Computed values

Q: What does RPBE give for Ca2SbF (P4/mmm, No. 123)?
A: The average volume per atom is 26 A^3/atom.

Task: estimate the GGA-PBE result for Sc5Al2N7 (R-3m, No. 166) (+4.5% uniaxial strain along [11-20]).
Answer: average volume per atom 11 A^3/atom

Task: estimate the r²SCAN result for Sn (R-3, No. 148).
Answer: average volume per atom 31 A^3/atom
Experimentally, Sn (I41/amd) has a volume of 27.06 Å³/atom (298 K, diffraction).

Task: estimate the PET-OMat-S+D3(BJ) (machine-learned potential) result for Al3Ta3N8 (Pm, No. 6).
Answer: average volume per atom 13 A^3/atom